First-principles data

A sheet of WSeS (space group C2/m, #12) (thickness of 3 layers) was studied in DFT-PBE, where its electron affinity (EA) equals 3.83 eV.
α-CuInSe<sub>2</sub> was studied in DFT-PBEsol, where its a-axis length equals 5.767 Å, its c equals 11.61 Å, its mass density equals 5.786 g/cm³, its average nearest-neighbor distance equals 2.452 Å and its minimum interatomic distance equals 2.396 Å. In the lab, it shows a = 5.78, c = 11.6 Å (chalcopyrite, 300 K) and a density of 5.77 g/cm³ (chalcopyrite).
The (100) facet of ordered W<sub>0.5</sub>Mo<sub>0.5</sub> (space group Cmmm, #65) (9.5 Å slab) was studied in vdW-DF-cx, where its work function equals 3.47 eV.
The (001) facet of rock-salt MgSe (space group Fm-3m, #225) (5.4 Å slab) was studied in SCAN, where its computed electronic band gap equals 3.03 eV. In experiments on bulk MgSe (zinc blende, F-43m), the band gap is 4.05 eV (300 K).
Within DFT-PBE, a (11-20) film of CdZnO2 (about 8 Å thick (on the ordered crystal's own axes)) is found to have an electron affinity (EA) of 4.94 eV.
The (10-10) facet of CoCuSn<sub>2</sub> (space group P-3m1, #164) (10.3 Å slab) was studied in DFT (r2SCAN) (remark: doubtful: it includes the strain energy of another functional's geometry), where its γ<sub>surf</sub> equals 1.19 J m⁻².
The (11-20) facet of ordered Ga<sub>0.6</sub>Al<sub>0.4</sub>P (space group R3m, #160) (7.8 Å slab) was studied in optB88-vdW, where its valence band maximum below the vacuum level equals 5.61 eV.
Within PET-OMAD-S (machine-learned potential), Ti<sub>3</sub>Ta<sub>3</sub>Ru<sub>4</sub>Cu<sub>2</sub> (space group P-3m1, #164) is found to have a G<sub>VRH</sub> of 42.54 GPa, an aggregate Young's modulus Y (VRH) of 119.3 GPa, a C<sub>11</sub> of 296.7 GPa, a C<sub>12</sub> of 163.0 GPa, a C<sub>13</sub> of 151.6 GPa and a C<sub>33</sub> of 313.2 GPa.
Within hybrid DFT (HSE06), the (110) facet of B2 ScRh (11.3 Å slab) is found to have a work function of 4.06 eV.
Within DFT-PBE, the (100) surface of BaFe2P2O8 (space group P-1) (4.0 Å film) is found to have a valence band maximum below the vacuum level of 4.87 eV.
The (110) facet of TiTaNbC<sub>3</sub> (space group I4mm, #107) (6.6 Å slab) was studied in DFT-PBEsol, where its D(E) averaged from about 0.2 eV below to about 0.2 eV above E<sub>F</sub> equals 0.231 states/eV per atom.
Within DFT-PBE, a sheet of WSTe (space group P63mc) (3 layers) (remark: doubtful) is found to have a work function of 3.00 eV.
C54 TiGe2 (space group Fddd) was studied in DFT-PBE, where its cell volume per atom equals 16.3 Å³/atom. Measurements on it find a volume of 15.97 Å³/atom (diffraction).
Within DFT-PBE, SrCu2O2 (space group I41/amd) is found to have an E<sub>form</sub> of -1.39 eV/atom.
Within PBE+D3(BJ), a sheet of InGaSSe (space group R3m) (2 layers) is found to have an average nearest-neighbor distance of 2.513 Å, a vertical distance between the top and bottom atoms of 13.13 Å and a mean layer spacing of 8.087 Å.
Within DFT-PBE, the (100) facet of HfWO<sub>4</sub> (space group Cmmm, #65) (10.2 Å slab) is found to have a work function of 4.73 eV.